Computed values

* orthorhombic PdSe2: LAK E_form -0.32 eV atom⁻¹
* iseite (Mn2Mo3O8): revPBE volume 11.8 A^3/atom [measured: volume 11.50 Å³/atom (diffraction)]
* SrFe12O19 [#194]: HSE site-resolved spin magnetic moment of Fe 4.00 μ_B, site-resolved spin magnetic moment of O 0.39 μ_B
* K2B4O7 [#2]: r²SCAN volume 11.9 A^3/atom [measured: volume 11.92 Å³/atom (diffraction)]
* columbite MnNb2O6: PBE+D3 (remark: D3 may have made this false) site-resolved spin magnetic moment of Mn 3.98 μ_B
* hcp Cd: HSEsol T_Debye 224 K [measured: Debye temperature 209 K (calorimetric, low-temperature limit)]
* CsMnBr3 [#194]: r²SCAN orientation-averaged shear modulus G 6.89 GPa, E_iso 17.9 GPa, ν_iso 0.301, C11 27.3 GPa, C12 9.2 GPa, C13 5.5 GPa
* Cs2CdGe3S8 [P212121]: optB86b-vdW E_form -0.75 eV atom⁻¹